Simulation summary

According to PBEsol, CoCuAl4 (P4/mmm) (at 2.5 GPa) has a density of states within about 0.2 eV of the Fermi level of 0.502 states/eV per atom.
At the PBEsol level, monoclinic LuScSi₂O₇ (C2) (-1.5% biaxial strain in the (001) plane) shows a volume of 11.7 Å³ per atom.
At the PBE+D3(BJ) level, trigonal NbWSe₄ (P3̄m1) shows a formation energy of -0.69 eV per atom.
According to PBE, monoclinic VPtTe₄ (P2/m) (at 8 GPa) has a density of states within about 0.2 eV of the Fermi level of 0.524 states/eV per atom, a spin polarisation near the Fermi level of 42.72 % and a largest spin moment on one atom of 1.779 μB.
According to PBEsol, HfSiN2O (Cc) has a mean distance from the Hf site to its 4 nearest neighbours of 2.048 Å.
According to SevenNet-0 (machine-learned potential), cubic ordered In₀.₇₅Al₀.₂₅P (P4̄3m) (+1.2% biaxial strain in the (001) plane) has an energy relative to the unstrained cell of 2.075 meV/atom and a mean in-plane stress, positive in tension of 1.107 GPa.
At the r²SCAN level, trigonal GaAl₅Sb₆ (P3m1) shows a volume of 29.4 Å³ per atom.
At the PBEsol level, tetragonal lanthanum dicarbide (I4/mmm) (-0.8% uniaxial strain along [001]) shows a density of states within about 0.2 eV of the Fermi level of 0.327 states/eV per atom, a mean Fermi velocity of 7.539 10⁵ m/s, an energy relative to the unstrained cell of 1.429 meV/atom and a uniaxial stress, positive in tension of -3.116 GPa.
According to PET-OMAD-S (machine-learned potential), rhombohedral GaAlAsBi (R3m) (-0.5% biaxial strain in the (11-20) plane) has a volume of 27.1 Å³ per atom.
According to PET-OMat-S (machine-learned potential), orthorhombic AgCo₃ (Pmmm) has a bulk modulus of 143 GPa.
According to SevenNet-l3i5 (machine-learned potential), hexagonal Mg₁₄AgSb (P6̄m2) (+1% uniaxial strain along [0001]) has an energy relative to the unstrained cell of 0.138 meV/atom and a uniaxial stress, positive in tension of 0.220 GPa.
At the PET-OMat-S (machine-learned potential) level, monoclinic Co₃Ni₂Si₁₀ (C2/m) (+2% uniaxial strain along [001]) shows a volume of 13.0 Å³ per atom.
At the PBEsol level, hexagonal CoMoSi (P6̄2m) (at 3 GPa) shows a lattice constant a of 7.006 Å, a lattice constant c of 2.633 Å, a density of 8.143 g/cm³, a mean distance to the nearest neighbour of 2.502 Å and a mean distance from the Co site to its 13 nearest neighbours of 2.646 Å.
At the MACE-MPA-0+D3(BJ) (machine-learned potential) level, orthorhombic Bi₂O₂ICl (Pmn2₁) shows a lowest optical phonon at the zone centre (negative if imaginary) of 22.15 cm⁻¹.
According to PBE, hexagonal SiC (silicon carbide) (P6₃/mmc) has a density of states within about 0.2 eV of the Fermi level of 0.120 states/eV per atom and an energy relative to the P63mc structure of 791.4 meV/atom.
According to LAK, tetragonal ZrSe₂ (zirconium diselenide) (P4₂/nmc) has a calculated smallest direct gap of 0.995 eV. In experiments on ZrSe2 (P-3m1), the smallest direct gap is 1.61 eV.
At the PBEsol level, rhombohedral NaSr₃BiO₆ (R3̄c) (+1.2% uniaxial strain along [1-100]) shows a calculated band gap of 1.68 eV.
At the MACE-MPA-0 (machine-learned potential) level, rhombohedral InSbNi₂O₆ (R3) (+2% biaxial strain in the (0001) plane) shows an energy relative to the unstrained cell of 9.195 meV/atom and a mean in-plane stress, positive in tension of 6.352 GPa.
At the PET-MAD-S 1.6 (machine-learned potential) level, a two-dimensional crystal of SnPtS₂Se₂ (+1.2% biaxial strain in its plane) shows an energy relative to the unstrained cell of 3.354 meV/atom and a mean in-plane stress, positive in tension of 1.114 N/m.
According to PBE, monoclinic GeSiN₂O (Cm) (-3% uniaxial strain along [100]) has a lattice constant a of 5.502 Å, a lattice constant b of 9.245 Å, a lattice constant c of 5.040 Å, a density of 3.750 g/cm³, a mean distance to the nearest neighbour of 1.719 Å and a shortest distance from O to its first shell of neighbours of 1.645 Å.
According to PBE, hexagonal MoP (molybdenum phosphide) (P6₃/mmc) (-1.5% uniaxial strain along [1-100]) has an energy relative to the unstrained cell of 2.730 meV/atom and a uniaxial stress, positive in tension of -4.081 GPa.
According to PET-MAD-S 1.6 (machine-learned potential), Ga2AlAs2Sb (I-4m2) (-0.5% biaxial strain in the (001) plane) (remark: without LO-TO splitting) has a highest zone-center phonon frequency of 363 cm⁻¹.
According to PBE, orthorhombic Ag₆ZnSi (Pmm2) (+0.75% biaxial strain in the (001) plane) has a lattice constant a of 2.973 Å, a lattice constant b of 9.209 Å, a lattice constant c of 5.037 Å, a density of 8.920 g/cm³, a mean distance to the nearest neighbour of 2.790 Å and a shortest distance from Zn to its first shell of neighbours of 2.756 Å.
According to PBEsol, LiI (Fm-3m) has a mean electron effective mass of 0.55 electron masses.
At the SevenNet-l3i5 (machine-learned potential) level, rhombohedral HgZnSeTe (R3m) (-3% biaxial strain in the (10-10) plane) shows a volume of 29.4 Å³ per atom.
At the PET-OMat-S (machine-learned potential) level, tetragonal ordered Cd₀.₂₅Mg₀.₇₅O (P4̄m2) shows a lowest optical phonon at the zone centre (negative if imaginary) of 87.76 cm⁻¹.
According to PBE+U, tetragonal PbGeTi₂O₆ (P4/mmm) has a hole mass (harmonic mean over directions) of 0.439 m_e.
According to PBE, trigonal In₃P₂As (P3m1) has a formation energy of -0.26 eV per atom.
At the PBEsol level, monoclinic InGa₅P₆ (Cm) shows a calculated band gap of 1.13 eV.
According to PBEsol, monoclinic InGaAl₂P₄ (Cm) has a formation energy of -0.43 eV per atom.
According to MACE-MPA-0 (machine-learned potential), monoclinic TiMoNb₃Ru₅ (Pm) has a volume of 15.5 Å³ per atom.
According to LDA, monoclinic ordered Sc₀.₅Al₀.₅N (Cm) (on the lattice of ScGaN2) has a hole mass (harmonic mean over directions) of 0.677 m_e.